Simulation summary

Q: What does HSE06+D3(BJ) give for Bi2Te3 (space group Pnma)?
A: The calculated electronic band gap is 0.80 eV.
When Bi2Te3 (Sb2Te3 type) is measured, the band gap is 0.13 eV (single crystal, 290 K, indirect, nearly intrinsic crystal, optical transmission).

Q: What does LDA+U give for trigonal Cu₂TeF₆ (space group P3̄1m)?
A: The V/N is 12.9 Å³ per atom.

Task: estimate the HSE result for monoclinic MgAuGaSe₃ (space group Cm).
Answer: V/N 25.2 Å³ per atom

Task: estimate the Stillinger-Weber (force field) result for Cd6ZnS7 (space group R3m).
Answer: lowest optical-branch frequency at the BZ center (negative for an imaginary mode) 37.98 cm^-1

Task: estimate the mTASK result for Rb2AuAgTe2 (space group C2/m).
Answer: orientationally averaged effective hole mass (harmonic average) 0.696 m_e

Q: What does r²SCAN give for ZnSiN2 (space group I-42d) (-2% biaxial strain in the (110) plane) (remark: without LO-TO splitting)?
A: The highest phonon wavenumber at q = 0 (without LO–TO splitting) is 925 cm^-1.

Task: estimate the GGA-PBEsol result for 4H-SiC (-1.5% (101̄0) biaxial strain).
Answer: V/N 10.1 Å³ per atom
Experimentally, unstrained SiC (24-layer polytype, R3m) has a volume of 10.37 Å³/atom (diffraction).

Task: estimate the GGA-PBEsol result for tetragonal MgTiRu₂ (space group P4/mmm).
Answer: calculated electronic band gap 0.00 eV